Crystal, Space group, Case, measured, Functional, Result
Cr2BiTlO6, Pmm2, -, -, PBEsol, density of states within about 0.2 eV of the Fermi level 0.454 states/eV per atom; spin polarisation near the Fermi level 99.99 %; largest spin moment on one atom 1.933 μB
Na2SeO, P63mc, -, -, SevenNet-l3i5 (machine-learned potential), formation energy -0.86 eV per atom
Mo2NbTaC2, P3m1, "ordered, space group P3m1, 20% unlike pairs", -, AM05, density of states within about 0.4 eV of the Fermi level 0.400 states/eV per atom
rock-salt tin(II) selenide, Fm-3m, -, volume 27.27 Å³/atom (diffraction), MACE-MPA-0 (machine-learned potential), volume 27.6 Å³ per atom